PBE gives the (10-10) surface plane of MoGe (P6/mmm) (15.6 Å slab) a mean distance to the nearest neighbour of 2.629 Å, a distance between the film's outermost nuclei of 14.04 Å and a shortest distance between two atoms of 2.538 Å. HSE06@PBE predicts that a sheet of rhombohedral Bi2Te3 (R-3m) (1 layer) has a calculated band gap of 1.4 eV. In the lab, Bi2Te3 (rhombohedral tetradymite, R-3m) shows a band gap of 0.14 eV (film, 10 layers, 300 K, ARPES). optB88-vdW gives a sheet of HfZrSn2S8 (Pm) (1 layer) (remark: doubtful: it includes the strain energy of another functional's geometry) a formation energy of -1.0 eV per atom. r2SCAN gives the neutral point defect Va$_{\mathrm{Si}}$ in MgSiO$_3$ (R3c) (supercell of 40 atoms) a net spin moment of the cell of 4 μB and a largest spin moment on one atom of 0.496 μB. PBE gives Bi2Sb2Se3S3 (Cm) a calculated band gap of 0.3 eV. PET-OMAD-S (machine-learned potential) predicts that Si5C3Ge2 (C2) has a volume of 14 Å³ per atom. PBE predicts that the (0001) surface plane of hcp Fe (P6$_3$/mmc) (7.6 Å slab) (remark: doubtful) has a calculated band gap of 0.0 eV. In experiments on bulk Fe (Im-3m), the band gap is 0 eV (a metal, no gap). PBEsol predicts that MgGaN (P4/nmm) has a volume of 12 Å³ per atom. PBE predicts that the (001) surface of rock-salt NbC (Fm-3m) (11.2 Å film) has a density of states within about 0.2 eV of the Fermi level of 0.371 states/eV per atom. PBEsol predicts that the neutral point defect Va$_{\mathrm{Co}}$ in delafossite PdCoO$_2$ (R-3m) (supercell of 28 atoms) has a density of states within about 0.4 eV of the Fermi level of 0.545 states/eV per atom. r2SCAN predicts that the (110) surface plane of CoNiGeSi (Pmm2) (6.7 Å slab) (remark: doubtful: the cell's symmetry or starting geometry may have kept it from a lower structure) has a mean distance to the nearest neighbour of 2.322 Å, a distance between the film's outermost nuclei of 4.686 Å and a shortest distance between two atoms of 2.284 Å. PBE+D3(BJ) predicts that the point defect Li$_{\mathrm{Zn}}$ (site 2 of 2) in MgCdZn$_2$O$_4$ (Pm) (sublattice concentration 1/8) has a calculated widest gap near the Fermi level of 1.113 eV and a calculated gap between filled and empty levels of 0.000 eV. HSE06+D3(BJ) predicts that Sb$_4$S$_3$Te$_3$ (P1) has a calculated band gap of 0.6 eV. PBEsol gives TaVN$_2$ (P-6m2) a formation energy of -1.3 eV per atom. LDA gives the point defect Si$_{\mathrm{Hf}}$ in HfZrO$_4$ (P-4m2) (sublattice concentration 1/4) (remark: doubtful: it includes the strain energy of another functional's geometry) a substitution energy of 2.8 eV. PBE gives the (110) surface plane of GeSiO$_4$ (C222$_1$) (15.0 Å slab) an electron affinity of 4.2 eV.